We ran PET-OMAD-S (machine-learned potential) on Rb<sub>2</sub>NaP (P6<sub>3</sub>/mmc, No. 194) (-1.5% biaxial strain parallel to (0001)) (remark: without LO-TO splitting) and found that its ω<sub>max</sub>(Γ) is 183 cm⁻¹.
We ran PBEsol on W<sub>5</sub>VN<sub>6</sub> (P-6m2, No. 187) and found that its mass density is 14.89 g/cm^3, its nearest-neighbor distance averaged over all atoms is 2.149 Å, its cell length a is 2.828 Å, its c-axis lattice parameter is 16.97 Å and its average V-site bond length (6 nearest neighbors) is 2.097 Å.
When NbAu (Pmma, No. 51) is calculated with PBEsol (remark: doubtful), the avg. Fermi velocity v<sub>F</sub> is 4.148 10⁵ m/s.
We ran SevenNet-0 (machine-learned potential) on RbCdSbF<sub>6</sub> (P312, No. 149) and found that its formation energy per atom is -2.36 eV atom⁻¹.
We ran CHGNet 0.3.0 (machine-learned potential) on MgHg4S4Se (R3m) (+1.6% biaxial strain in the (0001) plane) (remark: without LO-TO splitting) and found that its ω<sub>max</sub>(Γ) is 311 cm⁻¹.
When Au4Cu2Ga (I4/mmm) is calculated with LDA, the D(E) averaged from about 0.2 eV below to about 0.2 eV above E<sub>F</sub> is 0.301 states/eV per atom.
When PbSi<sub>6</sub>C (P3m1, No. 156) is calculated with HSE06, the D(E) averaged from about 0.2 eV below to about 0.2 eV above E<sub>F</sub> is 0.183 states/eV per atom.
When BeCu2SnTe4 (I-42m) is calculated with r2SCAN, the formation energy per atom is -0.23 eV atom⁻¹.
When RbKBr<sub>2</sub>F<sub>2</sub> (Cmcm, No. 63) is calculated with r2SCAN, the static dielectric constant ε<sub>0</sub> is 8.2.
When Mg<sub>4</sub>ZnS<sub>2</sub>Te<sub>3</sub> (R3m, No. 160) is calculated with r2SCAN+rVV10, the formation energy per atom is -1.14 eV atom⁻¹.
We ran HSE06 on Ba<sub>2</sub>Sr<sub>2</sub>Ti<sub>2</sub>Se<sub>7</sub>S (P1, No. 1) and found that its formation energy per atom is -1.88 eV atom⁻¹.
When PtNi<sub>2</sub>Al (I-4m2, No. 119) is calculated with PBEsol, the V/N is 12.3 Å^3/atom.
Experiment gives TaAl3 (I4/mmm) a volume of 15.75 Å³/atom (293 K, diffraction). When D022 tantalum trialuminide (I4/mmm, No. 139) is calculated with PBEsol+SOC, the V/N is 15.6 Å^3/atom.
We ran r2SCAN+rVV10 on Sn<sub>2</sub>CrMoS<sub>8</sub> (P3m1, No. 156) (remark: not the ground state; doubtful: two programs disagree under rVV10) and found that its V/N is 20.3 Å^3/atom.
When Al<sub>3</sub>InPAs<sub>3</sub> (Cm, No. 8) is calculated with r2SCAN, the formation energy per atom is -0.23 eV atom⁻¹.
We ran PBEsol on wolframite-type nickel(II) molybdate (P2/c, No. 13) (-1% biaxial strain parallel to (010)) (remark: not the ground state) and found that its V/N is 10.1 Å^3/atom.